Computed values

| Crystal | Symmetry | Case | Functional | Remark | Result | measured |
|---|---|---|---|---|---|---|
| Zr5SnTe2 | I4/mcm | (101) surface | r2SCAN+rVV10 | - | work function φ 3.75 eV | - |
| orthorhombic CuInP4 | F222, #22 | - | hybrid DFT (HSE06) | - | theoretical E_g^dir 1.68 eV | - |
| orthorhombic CuAl5 | Cmcm, #63 | - | r2SCAN+rVV10 | - | magnetization M 0.00 μB per atom | - |
| MnAg3 | P4/mmm | - | DFT (r2SCAN) | - | rigidity modulus 38 GPa; elastic modulus 102 GPa | - |
| monoclinic Sc3TeSe | P2_1/m, #11 | - | r2SCAN, from the Fermi surface | - | ⟨ħω_p⟩ 2.05 eV | - |
| orthorhombic Ag4Bi2O5 | Pmm2, #25 | - | DFT (r2SCAN) | - | D_calc 9.24 g/cm3; energy relative to competing phases 126 meV/atom; cohesive energy per atom 3.30 eV/atom | - |
| trigonal Se3S | P3_121, #152 | temperature: 300 | r2SCAN+rVV10 | - | c-axis κ_lat at 300 K from first-principles Boltzmann transport (r²SCAN) 3.06 W m⁻¹ K⁻¹ | - |
| monoclinic RbTlEr4Ta2W4O24 | C2, #5 | - | PBE0, of the electrons alone, at long wavelengths | - | double refraction 0.072; index of refraction 1.951 | - |
| trigonal YGeAsO6 | P312, #149 | - | hybrid DFT (HSE06) | - | theoretical energy gap 5.97 eV | - |
| orthorhombic Ti5Si4 | Pnma, #62 | - | DFT (r2SCAN) | - | mean atomic volume 15.1 Å^3/atom | - |
| cubic barium nickelate (BaNiO3) | Pn-3, #201 | - | hybrid DFT (HSE06) | - | mean atomic volume 12.6 Å^3/atom | BaNiO3 (P63mc): volume 13.20 Å³/atom (diffraction) |
| vanadium dioxide(M1) | P2_1/c, #14 | - | derived from Berry phases for the Born charges (r2SCAN+U) | - | max. principal BEC of V 8.41 e | - |
| tetragonal carbon dioxide (CO2) | I-42d, #122 | - | hybrid DFT (HSE06) | - | magnetization M 0.00 μB per atom | - |
| cubic AlAs7 | P2_13, #198 | (110) face | r2SCAN+rVV10 | perhaps lowered by a distortion | E_surf 0.28 J m-2 | - |
| tetragonal Cd2Si3Se4S4 | P-4, #81 | - | hybrid DFT (HSE06) | - | theoretical energy gap 3.41 eV | - |
| hexagonal Ta3C2N | P6_3/mmc, #194 | (10-12) face | DFT (r2SCAN) | - | work function φ 3.66 eV | - |